First-principles data

We ran PBE+D3(BJ) on Ta$_{2}$W$_{2}$Se$_{5}$Te$_{3}$ (P3m1, no. 156) (-2.25% biaxial strain in the (0001) plane) and found that its perpendicular strain ε$_{⊥}$ along the (0001) normal is 1.371 %.
When TiS (P63/mmc) is calculated with PET-OMAD-S (machine-learned potential), the mean atomic volume is 14.3 Å^3/atom. Experimentally, it has a volume of 15.18 Å³/atom (diffraction).
We ran vdW-DF-cx on the magnesium copper oxide MgCu$_{3}$O$_{4}$ (P$\bar{4}$3m, no. 215) (at 4 GPa) and found that its net spin moment is 0.13 Bohr magnetons per atom.
We ran DFT (PBEsol) on the magnesium zinc oxide MgZnO$_{2}$ (Pmn2$_{1}$, no. 31) (+1% biaxial strain in the (001) plane) and found that its theoretical direct band gap is 1.704 eV. When MgZnO2 (alloy, P63mc) is measured, the band gap is 4.5 eV (film).